Computed values

Formula & Space group & System & Functional & Remark & Result & measured \\
\hline
Fe3In2Si4 & Cmcm & - & DFT-r2SCAN & - & ΔEf 0.07 eV atom⁻¹ & - \\
C18H10Cl2O2S2 & P-1 & pressure: 1 GPa & rVV10 & - & calculated smallest valence-to-conduction band gap at the same k-point 1.191 eV & C18H10Cl2O2S2 (P-1) at ambient pressure: optical gap = 2.08 eV (295 K, optical spectroscopy) \\
ZrTi2Se5Te & P3m1 & biaxial ε∥ = +3%, (0001) plane & optPBE-vdW & - & average volume per atom 26.2 Å³/atom & - \\
Ru8Ge & I4/mmm & - & SevenNet-l3i5 (machine-learned potential) & without LO-TO splitting & highest Γ-point phonon frequency 231 cm⁻¹ & - \\